First-principles data

We ran DFT-PBE on a (110)-oriented surface of cubic Heusler Mn3Ge (thickness t = 8.0 Å) (remark: doubtful) and found that its net spin moment is 0.94 μB per atom. We ran DFT-PBEsol on a neutral Sn vacancy in Cs2SnBrI5 (I4mm) (36-atom cell, from the pure elements) (remark: doubtful) and found that its E_form is 3.34 eV. When an In_Sn center in vacancy-ordered double perovskite rubidium hexabromostannate (sublattice concentration 1/4) is calculated with DFT-PBE (remark: doubtful), the total spin moment m_s of the cell is 0.493 μB and the max. atomic spin moment m_s is 0.039 μB. When PtRu3Ni2Si3 (Amm2, No. 38) is calculated with MACE-MPA-0 (machine-learned potential), the B_0 is 220 GPa. When a (0001)-oriented surface of Fe2O3 (ferric oxide) (R-3c, No. 167) (thickness t = 6.6 Å) is calculated with DFT-PBEsol, the surface energy γ is 1.45 J/m^2. Experiment gives Fe2O3 (haematite, R-3c) a mean surface energy of 1.357 J/m² (surface free energy in vacuo). When a (111)-oriented surface of Ge (germanium) (H-terminated 13.3 Å slab) is calculated with DFT-PBE, the electron affinity (EA) is 4.21 eV. When CoCu2 (Fm-3m, No. 225) is calculated with rev-vdW-DF2, the net spin moment is 0.56 μB per atom. We ran HSE06@PBE on a (0001)-oriented surface of SnO2 (tin dioxide) (P3121, No. 152) (thickness t = 8.5 Å) and found that its ionization energy is 8.94 eV. As measured, SnO2 (P42/mnm) has an ionisation energy of 8.6 eV. We ran revPBE+D3(BJ) on a (110)-oriented surface of rock-salt strontium sulfide (thickness t = 16.9 Å) and found that its computed direct gap E_g,dir is 2.116 eV. When bulk SrS (NaCl structure, Fm-3m) is measured, the smallest direct gap is 4.83 eV (2 K, at X). When a neutral I_i center in MgI2O6 (P3, No. 143) (relative to the pure elements, supercell of 27 atoms) is calculated with MACE-MPA-0+D3(BJ) (machine-learned potential), the E_form is 2.83 eV. We ran PET-OMAD-S (machine-learned potential) on Y2ScGaAlN5 (Cm, No. 8) and found that its atomic volume is 11.8 A^3/atom. When the (001) surface of Ti2Ag (I4/mmm) (18.1 Å film) is calculated with WC, the DOS within ~0.2 eV of E_F is 1.285 states/eV per atom. When CsCl-type MnRh is calculated with r²SCAN+rVV10, the net spin moment is 2.05 μB per atom. When a Ta_Ti center in ordered BaZr0.5Ti0.5O3 (Amm2, No. 38) (sublattice concentration 1/4) is calculated with DFT-PBE (remark: doubtful: the moment doesn't fit the electron count, so bands are partly filled on this k-mesh), the computed maximum bandgap in the neighbourhood of the Fermi energy is 2.336 eV and the computed electronic gap between occupied and empty levels is 0.000 eV. When undoped BaZr0.5Ti0.5O3 (alloy, Pm-3m) is measured, the band gap is 3.3 eV (diffuse reflectance). When Ag2BiNbO6 (R3, No. 146) is calculated with DFT (r2SCAN), the DOS within ~0.4 eV of E_F is 0.459 states/eV per atom. We ran PBE+D3(BJ) on a Pb_In center in ordered In0.5Ga0.5Se (P-3m1, No. 164) (12.5% Pb doping, -1.2% biaxial strain in the (0001) plane) and found that its length of lattice vector a is 3.847 Å, its c is 16.63 Å, its mean distance between the dopant and its 4 nearest neighbours is 2.771 Å and its per-atom volume change ΔV/V_0 is 0.878 %.